Simulation summary

We ran r²SCAN on MnCo2Ge [Fm-3m] (-2% biaxial strain in the (111) plane) and found that its N(E) within ~0.2 eV of EF is 0.301 states/eV per atom, its average band velocity magnitude at EF is 5.580 10⁵ m/s, its DOS spin polarization near EF is 83.93 %, its highest spin moment of any atom is 3.213 Bohr magnetons, its E_strained − E_unstrained is 13.85 meV/atom and its mean biaxial stress (tension positive) is -9.830 GPa. When unstrained MnCo2Ge (Fm-3m) is measured, the ordered moment is 3.25 μB (for Mn, XMCD).
When ZrTa4Mo [Amm2] (+1.5% (010) biaxial strain) is calculated with SCAN+rVV10, the N(E) within ~0.2 eV of EF is 1.285 states/eV per atom.
When Hf2CrIr [P4/mmm] is calculated with OFR2, the N(E) within ~0.2 eV of EF is 0.646 states/eV per atom, the average band velocity magnitude at EF is 3.448 10⁵ m/s, the DOS spin polarization near EF is -57.91 % and the highest spin moment of any atom is 1.302 Bohr magnetons.
We ran WC on CuInSn [P4mm] (external pressure of 2 GPa) and found that its N(E) within ~0.2 eV of EF is 0.405 states/eV per atom.
We ran r²SCAN+D3(BJ) on In3AlSb3P [P3m1] and found that its N(E) within ~0.2 eV of EF is 0.033 states/eV per atom.
We ran DFT-LDA on YScGa6 [P4/mmm] and found that its N(E) within ~0.2 eV of EF is 0.384 states/eV per atom.
We ran LAK on Ti3Mo [Immm] and found that its N(E) within ~0.2 eV of EF is 1.124 states/eV per atom and its average band velocity magnitude at EF is 2.854 10⁵ m/s.
When Lu2Mo2C3 [C2/m] (+1.5% (001) biaxial strain) is calculated with PBEsol+SOC, the N(E) within ~0.2 eV of EF is 0.325 states/eV per atom.
When TaSi2 [Cmcm] (on the lattice of ZrSi2) is calculated with OFR2, the N(E) within ~0.2 eV of EF is 0.435 states/eV per atom.
We ran GGA-PBEsol on Hf3Zr3RuSb2 [P-62m] and found that its N(E) within ~0.2 eV of EF is 0.917 states/eV per atom.
When Nb2Ta5 [R-3m] (constrained to the Nb2W5 lattice) is calculated with r²SCAN, the N(E) within ~0.2 eV of EF is 1.171 states/eV per atom.
We ran r²SCAN on Ge7C [P-43m] (+0.8% (111) biaxial strain) and found that its N(E) within ~0.2 eV of EF is 0.071 states/eV per atom, its E_strained − E_unstrained is 1.440 meV/atom and its mean biaxial stress (tension positive) is 1.544 GPa.
When CsMnO2 [Fd-3m] is calculated with HSE, the N(E) within ~0.2 eV of EF is 0.228 states/eV per atom, the DOS spin polarization near EF is 100 % and the highest spin moment of any atom is 3.534 Bohr magnetons.
We ran r²SCAN on Au4Ag4Pb [I4/mmm] and found that its N(E) within ~0.2 eV of EF is 0.269 states/eV per atom.
When LaPtInO6 [P312] is calculated with MS2, the N(E) within ~0.2 eV of EF is 0.807 states/eV per atom.
When CaPb2 [R-3m] is calculated with MN15-L, the N(E) within ~0.2 eV of EF is 0.251 states/eV per atom and the average band velocity magnitude at EF is 5.164 10⁵ m/s.